DFT results

Calculations on trigonal Ge2Ga2Te5 (P-3m1, #164) with MS2 yield a density of states N(E) averaged over approximately E_F ± 0.2 eV of 0.360 states/eV per atom.
With GW (G₀W₀@PBE), we obtain for tetragonal ordered Zr0.5Hf0.5O2 (P-4m2, #115) (+2% isotropic strain within the (001) plane) a computed energy band gap of 5.4 eV.
Calculations on RbCuMnS2 (I-4m2) (-4.5% biaxial strain in the (001) plane) with PBEsol yield a magnetic moment per atom of 1.0 Bohr magnetons per atom.
With PBEsol, we obtain for cubic intermetallic Ni3Ga (Fm-3m, #225) a volume of 11 Å³ per atom.
With PBEsol, we obtain for In3GaPAs3 (Pm) (-2.4% biaxial strain in the (100) plane) a strain-induced change in total energy of 8.561 meV/atom and a half-trace of the in-plane stress tensor (compression negative) of -2.215 GPa.
Calculations on orthorhombic intermetallic CoPtPdNi (Cmmm, #65) with EAM (force field) yield a volume of 13 Å³ per atom.
Calculations on CaHfAg2Sn4 (P4/mmm) (-1.5% uniaxial strain along [110]) with PBEsol yield a lattice constant a of 4.507 Å, a c lattice constant of 8.583 Å, a mass density of 8.660 g/cc, an avg. NN distance r_NN of 3.072 Å, a minimum first-shell distance around Ag of 3.043 Å and a longest center-to-vertex distance in the Ag coordination polyhedron of 3.216 Å.
With LDA, we obtain for hexagonal intermetallic Au2HgSn (P-6m2, #187) a lattice constant a of 4.255 Å, a c lattice constant of 16.61 Å, a mass density of 13.64 g/cc, an avg. NN distance r_NN of 2.786 Å, a minimum first-shell distance around Hg of 2.808 Å and a longest center-to-vertex distance in the Hg coordination polyhedron of 2.816 Å.
With PBE+D3(BJ), we obtain for 1T-HfS2 (P-3m1) (+2% uniaxial strain along [1-100]) a strain averaged over the two transverse directions of -0.333 %.
With PET-OMat-S (machine-learned potential), we obtain for rhombohedral yttrium scandium nitride Y2Sc3N5 (R-3m, #166) a Hill shear modulus of 131.6 GPa, a Young's modulus (Voigt–Reuss–Hill average) of 315.5 GPa, an elastic tensor component C11 of 349.5 GPa, an elastic tensor component C12 of 93.21 GPa, an elastic tensor component C13 of 79.03 GPa and an elastic tensor component C33 of 367.8 GPa.
With r2SCAN, we obtain for hexagonal HfC (hafnium(IV) carbide) (P6_3/mmc, #194) (initialized in the NiAs-type phase) a volume of 13 Å³ per atom.
With PET-OMAD-S (machine-learned potential), we obtain for Sn4C3Ge (Amm2) a wavenumber of the lowest-lying optical phonon at the Brillouin zone centre (negative if imaginary) of 63.86 1/cm.
Calculations on vacancy-ordered double perovskite Cs2TeCl6 (Fm-3m) with PET-OMAD-S (machine-learned potential) yield a volume of 32 Å³ per atom. Experimentally, Cs2TeCl6 (Fm-3m) has a volume of 31.65 Å³/atom (diffraction).
Calculations on hexagonal lead mercury selenide PbHgSe2 (P-6m2, #187) with PBE+D3(BJ) yield a volume of 34 Å³ per atom.
Calculations on cubic lead germanide PbGe (F-43m, #216) with PBEsol yield a density of states N(E) averaged over approximately E_F ± 0.2 eV of 0.163 states/eV per atom and an average band velocity magnitude at E_F of 8.249 10⁵ m/s.
With PBE+D3(BJ), we obtain for trigonal ordered Sn0.5Ge0.5Se2 (P-3m1, #164) (-1% isotropic strain within the (0001) plane) a volume of 24 Å³ per atom.
With PBEsol, we obtain for corundum-type diindium trisulfide (+1.5% isotropic strain within the (11-20) plane) a computed E_g^dir of 0.550 eV. Measurements on unstrained In2S3 (β, I41/amd) find a smallest direct gap of 2.03 eV (300 K, optical).
Calculations on hexagonal ScBN2 (P-6m2, #187) with LDA yield a heat of formation of 0.1 eV atom⁻¹.
Calculations on orthorhombic lanthanum gadolinium copper oxide LaGdCuO4 (Cmcm, #63) with r2SCAN (remark: doubtful: it includes the strain energy of another functional's geometry) yield an energy relative to the I4mm ordering of 4.778 meV/atom.
Calculations on ZnGe2SnTe5 (P3m1) with LDA yield a density of states N(E) averaged over approximately E_F ± 0.2 eV of 0.527 states/eV per atom.
With PBEsol, we obtain for delafossite CuYO2 (R-3m, #166) (strained +2.25% in shear between [0001] and [1-100]) a strain-induced change in total energy of 0.328 meV/atom and a shearing stress of 0.309 GPa.
With GFN1-xTB (tight binding), we obtain for monoclinic ordered Sn0.5Si4.5C (Cm, #8) (-3% axial strain along [010] at fixed cross-section) a density of states N(E) averaged over approximately E_F ± 0.4 eV of 0.154 states/eV per atom, a strain-induced change in total energy of 8.766 meV/atom and an axial stress under uniaxial loading (tensile positive) of -5.103 GPa.
With PBEsol, we obtain for Mo3P (I-42m) (-3.6% biaxial strain in the (001) plane, other dimensions held) a density of states N(E) averaged over approximately E_F ± 0.4 eV of 0.625 states/eV per atom, a strain-induced change in total energy of 82.68 meV/atom and a half-trace of the in-plane stress tensor (compression negative) of -27.88 GPa.
Calculations on YGaO3 (P63/mmc) with MACE-MPA-0 (machine-learned potential) yield a volume of 13 Å³ per atom.
With rSCAN, we obtain for rhombohedral zirconium titanium niobium nitride Zr2Ti4NbN7 (R-3m, #166) (under 6 GPa pressure) a density of states N(E) averaged over approximately E_F ± 0.4 eV of 0.383 states/eV per atom.
Calculations on hexagonal ordered MnS0.5Te0.5 (P-6m2, #187) with PBE+D2 (remark: doubtful) yield a density of states N(E) averaged over approximately E_F ± 0.2 eV of 0.133 states/eV per atom.
With RPBE, we obtain for orthorhombic Cd7S2Se5 (Immm, #71) (ordered, space group Immm, 43% unlike pairs) a volume of 24 Å³ per atom.
With PBE, we obtain for cubic calcium tin zirconium oxide Ca2SnZrO6 (Fm-3m, #225) (fixed Pb2SnZrO6 cell) a computed energy band gap of 3.3 eV.
With PET-OMat-S (machine-learned potential), we obtain for orthorhombic PbGeSSe (Pmm2, #25) a heat of formation of -0.3 eV atom⁻¹.
With PET-OMat-S (machine-learned potential), we obtain for monoclinic ordered Zr0.5Ti0.5Si0.5Ge0.5 (Pm, #6) a volume of 17 Å³ per atom.
Calculations on trigonal TiSiO4 (titanium orthosilicate) (P321, #150) with LDA yield a volume of 18 Å³ per atom.
Calculations on orthorhombic iron cobalt silicide FeCoSi4 (Imma, #74) with revPBE (remark: doubtful: it includes the strain energy of another functional's geometry) yield a heat of formation of -0.3 eV atom⁻¹.